PBE+D3(BJ) gives CaSi in F-43m a volume of 38.1 Å^3/atom. In the lab, CaSi (Cmcm) shows a volume of 24.22 Å³/atom (diffraction). MACE-MPA-0 (machine-learned potential) predicts that BiY₄AsO₄ in C2/m (uniaxial strain ε = -3% along [010]) has a volume of 19.4 Å^3/atom. Stillinger-Weber (force field) predicts that Cd₂TeS in Cm has a volume of 29.1 Å^3/atom. DFT (PBE) gives TaNbCN in R3m a volume of 11.1 Å^3/atom. PET-OMAD-S (machine-learned potential) gives In4S5Se in C2 (+1% uniaxial strain along [100]) a volume of 22.6 Å^3/atom. DFT (PBEsol) gives Ni₇PdGe₄Si₄ in Pm (uniaxial strain ε = -0.8% along [001]) a volume of 12.8 Å^3/atom. DFT (PBEsol) gives rock salt LaSb ((001) in-plane biaxial strain of +1.5%) a volume of 35.2 Å^3/atom. Experimentally, unstrained LaSb (Fm-3m) has a volume of 34.17 Å³/atom (diffraction). DFT-LDA predicts that Ga2PAs in P3m1 has a volume of 20.8 Å^3/atom. WC gives TiO₂ in P4₂/nmc a volume of 9.7 Å^3/atom. In experiments on TiO2 (P42/mnm), the volume is 10.39 Å³/atom (diffraction). DFT (PBE) predicts that CuLaOS in P4/nmm has a volume of 17.1 Å^3/atom. Measurements on it find a volume of 17.00 Å³/atom (diffraction). r2SCAN+rVV10 gives HfSn2GeO8 in Pm a volume of 12.9 Å^3/atom. MACE-MPA-0+D3(BJ) (machine-learned potential) predicts that AlSc₇N₈ in Fmm2 has a volume of 12.7 Å^3/atom.